Crystal & Symmetry & Case & Method & Remark & Result & observed \\
\hline
AlPS4 & I-4 & - & PBE0@PBE & - & calculated band gap 4.31 eV & - \\
rhombohedral BTO & - & - & GLLB-SC & - & electron effective mass m* 1.20 mₑ & BaTiO3 (P4mm): electron mass = 6.5 m_e \\
LiBiV4O12 & P-1 & at a pressure of 2.5 GPa & r2SCAN & - & a-axis length 4.979 angstrom; b lattice parameter 6.806 angstrom; unit-cell parameter c 7.061 angstrom; calculated density 4.895 g/cm³; average nearest-neighbor distance 1.775 angstrom; min. Li–1NN distance 2.165 angstrom & - \\
In4S3Te3 & Cm & - & PBE+D3(BJ) & - & heat of formation -0.41 eV/atom & - \\
ordered MgS0.6Se0.4 & R3m & - & MACE-MPA-0 (machine-learned potential) & - & lowest zone-centre optic mode frequency (negative when imaginary) 43.33 cm⁻¹ & - \\
titanium nitride & - & -1.5% biaxial strain parallel to (001) & PET-MAD-S 1.6 (machine-learned potential) & without LO-TO splitting & top zone-centre optical mode 577 cm⁻¹ & - \\
RuO2 & Fm-3m & at 6 GPa & LAK & - & V/N 9.4 Å3/atom & RuO2 (P42/mnm) at ambient pressure: volume = 10.45 Å³/atom (diffraction) \\
HfMoN2 & P-3m1 & - & MACE-MPA-0 (machine-learned potential) & - & bulk modulus B 260 GPa & - \\
ordered Mg0.5Zn0.5O & R3m & -1.2% biaxial strain parallel to (0001) & PBEsol & without LO-TO splitting & top zone-centre optical mode 549 cm⁻¹ & - \\
Sm & P63/mmc & - & PBE & - & lowest zone-centre optic mode frequency (negative when imaginary) 48.26 cm⁻¹ & - \\
cesium cadmium chloride & R3m & same cell size and shape as CsGeCl3 & PBEsol & - & average nearest-neighbor distance 2.858 angstrom; Cd-site bond length averaged over the 3 nearest neighbours 2.641 angstrom & - \\
SnO2 & - & sheet & HSE06 & - & VBM depth below vacuum 9.61 eV & - \\
Bi3SbTe6 & - & sheet, in-plane ε_xx = ε_yy = +0.8% & HSE06@PBE & - & electron affinity (EA) 4.37 eV & - \\
PbAs2Sb2O9 & I4/mmm & at 2.5 GPa & PET-OMat-S (machine-learned potential) & - & V/N 15.2 Å3/atom & - \\
BePbCTe & I2_12_12_1 & - & PET-MAD-S 1.6 (machine-learned potential) & - & V/N 24.1 Å3/atom & - \\
Bi2RuAlO6 & I4/m & - & LAK & - & total magnetic moment per atom 0.10 μB/atom & - \\
NiB & Pm-3m & - & PBEsol & - & N(E) within ~0.2 eV of E_F 0.437 states/eV per atom; arithmetic mean of the Voigt and Reuss shear moduli 82.81 GPa; E_Hill 227.8 GPa; C11 380.1 GPa; C12 266.7 GPa; C44 106.7 GPa & - \\
NiFe & R-3m & +1.5% biaxial strain parallel to (0001) & PBEsol & - & N(E) within ~0.2 eV of E_F 0.918 states/eV per atom; mean Fermi speed 3.391 10⁵ m/s; electron spin polarization in an energy window around E_F -56.10 %; largest single-site spin moment (m_max) 2.466 Bohr magnetons; mean biaxial stress (tension positive) 5.777 GPa & unstrained Fe0.5Ni0.5 (alloy, Fm-3m): ordered moment = 2.54 μB (single crystal, for Fe, 300 K, disordered, neutron scattering) \\
Ti2NbVO8 & Cm & +1% biaxial strain parallel to (001) & PBEsol & - & largest single-site spin moment (m_max) 1.354 Bohr magnetons; elastic strain energy 2.237 meV/atom; mean biaxial stress (tension positive) 3.256 GPa & - \\
rock-salt iron(II) oxide & - & - & PBEsol & - & N(E) within ~0.2 eV of E_F 0.652 states/eV per atom; mean Fermi speed 3.151 10⁵ m/s; electron spin polarization in an energy window around E_F -93.06 %; largest single-site spin moment (m_max) 3.604 Bohr magnetons & ordered moment = 4.03 μB (for Fe, for the composition Fe₀.₉₉O, at 8 K, by neutron diffraction, on a powder) \\
CoNiSi2 & Pmm2 & - & PBEsol & - & V/N 11.1 Å3/atom & - \\
BaPbF2I2 & R-3m & - & RPBE & without LO-TO splitting & top zone-centre optical mode 192 cm⁻¹ & - \\
Sr2SbF & P4/mmm & - & PBEsol & without LO-TO splitting & top zone-centre optical mode 178 cm⁻¹ & - \\
L12 MnNi3 & - & - & LDA & - & N(E) within ~0.2 eV of E_F 1.309 states/eV per atom; electron spin polarization in an energy window around E_F 22.83 %; largest single-site spin moment (m_max) 2.783 Bohr magnetons & ordered moment = 3.18 μB (Cu3Au type, ordered, for Mn, 298 K, neutron diffraction) \\
TiWN & P31m & -1.2% biaxial strain in the (0001) plane & PBE & - & a-axis length 5.078 angstrom; unit-cell parameter c 4.858 angstrom; calculated density 11.28 g/cm³; average nearest-neighbor distance 2.074 angstrom; min. W–1NN distance 2.066 angstrom; longest W bond length in the first coordination shell 2.105 angstrom & - \\
bismuth antimonide & R3m & - & PBEsol & - & a-axis length 4.437 angstrom; unit-cell parameter c 11.32 angstrom; calculated density 8.535 g/cm³; average nearest-neighbor distance 3.007 angstrom; minimum pair distance r_min around Bi sites 3.007 angstrom & BiSb (R-3m): density = 8.392 g/cm³ (284.15 K, specific gravity of Bi-Sb alloy) \\
Hg4S3Te & P-4m2 & Pmm2 order & LDA & - & ΔE relative to the P-4m2 configuration 0.002 meV/atom & - \\
ordered Hg0.25Zn0.75Se & Cm & - & PBEsol & - & electron effective mass m* 0.06 mₑ & - \\
PbFCl-type BaFCl & - & at a pressure of 4.5 GPa & r2SCAN & - & a-axis length 4.284 angstrom; calculated density 4.923 g/cm³; average nearest-neighbor distance 2.766 angstrom; min. Cl–1NN distance 3.104 angstrom; longest Cl bond length in the first coordination shell 3.274 angstrom; relative volume change -7.554 % & BaFCl (tetragonal, P4/nmm) at ambient pressure: density = 4.51 g/cm³ (291 K); BaFCl (E0_1 type, P4/nmm) at ambient pressure: a = 4.39, c = 7.23 Å \\
H4ScNF4 & I4/mcm & - & LDA & doubtful & reciprocal of the direction-averaged inverse hole effective mass 1.562 mₑ & - \\
ordered Sb2Se0.75Te0.25 & P3m1 & -3.6% biaxial strain parallel to (0001) & PBE & - & N(E) within ~0.4 eV of E_F 0.414 states/eV per atom; elastic strain energy 16.97 meV/atom; mean biaxial stress (tension positive) -2.622 GPa & - \\
ordered Ge0.3Si0.7 & R3m & - & PBE & - & heat of formation 0.02 eV/atom & - \\